Simulation summary

compound	space group	case	lab value	method	remark	result
orthorhombic ordered In0.5Ga0.5P0.5As0.5	Pmm2	-2.4% axial strain in the [001] direction	-	DFT-r2SCAN	-	E_strain 3.212 meV atom⁻¹; uniaxial stress (tension positive) -1.681 GPa
In2SbTe	P4/mmm	-	-	DFT-PBEsol	-	bulk modulus B 54 GPa
MoIr	Amm2	-	-	vdW-DF-cx	doubtful: it includes the strain energy of another functional's geometry	formation energy -0.20 eV/atom
tetragonal Y4AuZn	P4/mmm	-	-	DFT-r2SCAN	-	atomic volume 26.9 Å^3/atom
monoclinic Cu2CdGeSe3Te	Cm	-	-	DFT-HSE06	-	formation energy -0.42 eV/atom
tetragonal Sc2ZnGeN4	I-4	biaxial ε∥ = +0.8%, (110) plane	-	DFT-r2SCAN	-	atomic volume 13.0 Å^3/atom
monoclinic KRbCaZn2Se4	Cm	-	-	optB88-vdW	doubtful	harmonic mean of the directional hole effective masses 0.761 m_e
tetragonal WMnAl	I4mm	-	-	DFT (LDA)	-	atomic volume 13.0 Å^3/atom
tetragonal NbZrTa2Si2	I4mm	-	-	TM	-	atomic volume 17.2 Å^3/atom
orthorhombic Ca2VO3	Immm	-0.8% axial strain in the [010] direction	-	DFT-PBEsol	-	atomic volume 11.8 Å^3/atom
rhombohedral ordered Sc0.4In0.4Ga0.2N	R3m	-	-	DFT-r2SCAN	-	atomic volume 11.5 Å^3/atom
orthorhombic VW2NbSi4	Pmm2	-	-	DFT-PBEsol	doubtful: it relaxed to a cell whose proportions differ from the given one's by over 8%; without LO-TO splitting	highest Γ-point phonon frequency 437 cm⁻¹
tetragonal CsLiTe	P4/nmm	-	-	PET-OMAD-S (machine-learned potential)	-	min. optical phonon freq. at Γ (imag. as negative) 46.07 cm⁻¹; directionally averaged lattice thermal conductivity κL at 300 K 0.952 W/m·K; κ_lat ⊥ c at 300 K 1.181 W/m·K; c-axis κ_lat at 300 K 0.495 W/m·K; average lattice thermal conductivity of the isotopically pure crystal at 300 K 0.963 W/m·K
trigonal ordered Cd0.75Zn0.25S0.75Se0.25	P3m1	-	-	MACE-MPA-0 (machine-learned potential)	-	atomic volume 25.6 Å^3/atom
rhombohedral Nb2W3Al	R-3m	-	-	PET-OMat-S (machine-learned potential)	without LO-TO splitting	highest Γ-point phonon frequency 482 cm⁻¹
HfGeO4	Cmmm	-	HfGeO4 (I41/a): volume 10.34 Å³/atom (diffraction)	DFT-r2SCAN	-	atomic volume 10.9 Å^3/atom
rhombohedral CoNbO3	R-3	-	-	r2SCAN+rVV10	not the ground state	net magnetization 0.40 Bohr magnetons per atom
orthorhombic Cu2HgSnS2Te2	Fmm2	-	-	WC	doubtful: it includes the strain energy of another functional's geometry	formation energy -0.19 eV/atom
orthorhombic ordered ZrVSn0.5Ge0.5	Imma	-	-	DFT-HSE06	-	formation energy -0.58 eV/atom
orthorhombic ZnIn2SnN4	Pmm2	-	-	DFT-PBEsol	-	elastic Debye temperature θD 393.0 K
Ta7W	Cmmm	-	-	DFT-HSE06	without LO-TO splitting	highest Γ-point phonon frequency 174 cm⁻¹
rhombohedral Mo3Co3Al2	R32	under 12 GPa	-	DFT-PBEsol	-	atomic volume 12.5 Å^3/atom
rhombohedral Mo2TaVC4	R-3m	-	-	DFT (LDA)	-	N(E) within ~0.2 eV of EF 0.547 states/eV per atom
Hf2NbTiN2	Amm2	-	-	PET-MAD-S 1.6 (machine-learned potential)	-	formation energy -1.33 eV/atom
Ti2RuSi2	Immm	-0.8% biaxial strain in the (001) plane	-	DFT-HSE06	-	atomic volume 14.3 Å^3/atom
tetragonal Mn2FeIn	P4/mmm	-	-	MACE-MPA-0 (machine-learned potential)	doubtful: it relaxed to a cell whose proportions differ from the given one's by over 8%	Hill shear modulus 58.80 GPa; Hill Young's modulus EH 149.2 GPa; C11 153.3 GPa; C12 83.70 GPa; C13 87.82 GPa; C33 141.6 GPa
InFeB2O6	R-3	+2% uniaxial strain along [11-20]	-	r2SCAN+rVV10	not the ground state	maximum local spin moment 4.129 μ_B
tetragonal ZrRuPdGa	I-4m2	-	-	DFT-r2SCAN	-	atomic volume 15.8 Å^3/atom
monoclinic Sn2Sb2Te4Se	Cm	-	-	MACE-MPA-0 (machine-learned potential)	-	highest zone-center phonon frequency of the computed cell 148.6 cm⁻¹; formation energy referenced to the Cm phases of Sn2Sb2Se5 and Sn2Sb2Te5 10.34 meV atom⁻¹
orthorhombic NaBF4	-	-	refractive index 1.301 (at 589 nm, least principal value, optical mineralogy)	HSE06+BSE	-	binding energy of the lowest Q = 0 exciton 2.391 eV; photon energy of the first optically allowed exciton resonance 8.812 eV; refractive index n at 589 nm with electron-hole interaction 1.352
cubic LiTaPtZn	F-43m	-	-	rSCAN	-	formation energy -0.46 eV/atom
CuSnPTe	R3m	on the lattice of CuSnAsTe	-	DFT-PBEsol	-	min. optical phonon freq. at Γ (imag. as negative) 46.06 cm⁻¹